## wurtzite gallium mononitride [P63mc, No. 186]
r2SCAN0 results
optical permittivity ε_opt: 4.87
lab value: electronic permittivity 5.35 (wurtzite, high-frequency)

## cadmium dichloride [R-3m, No. 166]
optB86b-vdW results
enthalpy of formation: -1.3 eV/atom
lab value: formation enthalpy -392 kJ/mol (trigonal)

## rock-salt BaTe [Fm-3m], on the r2SCAN+rVV10 structure
QSGW results
calculated E_gap: 3.5 eV

## skutterudite iridium triarsenide
r2SCAN+rVV10 results
atomic volume: 19 Å³/atom
lab value: volume 18.97 Å³/atom (diffraction)

## molybdenum(II) iodide [Cmce, No. 64]
HSEsol results
enthalpy of formation: -0.5 eV/atom
lab value: formation enthalpy -0.363 eV/atom

## zircon-type YAsO4 [I41/amd]
DFT (PBEsol) results
calculated minimum vertical gap between the valence and conduction bands: 3.99 eV

## B2 titanium nickelide
MS2 results
incompressibility: 167 GPa
lab value: bulk modulus 140 GPa (B2)

## alpha-stannous selenide [Pnma, No. 62]
B3LYP results
static εr: 14
lab value: static permittivity 45 (orthorhombic, distorted NaCl)